Simulation summary

Compound	Symmetry	System	Theory	Result	measured
ferroelectric sodium nitrite	-	-	r²SCAN	volume 12.8 Å^3/atom	volume = 13.00 Å³/atom (30 K, diffraction)
CsCl-type ScRu	-	ε_biax = +1% in the (001) plane	DFT-LDA	volume 15.6 Å^3/atom	unstrained ScRu (Pm-3m): volume = 16.43 Å³/atom (diffraction)
antifluorite lithium telluride	-	-	PET-OMAD-S (machine-learned potential)	bulk modulus K 28 GPa	-
trigonal LaAl2Sb2	P-3m1, #164	-	rSCAN	electronic DOS in a window of about ±0.2 eV centered on the Fermi energy 0.595 states/eV per atom	-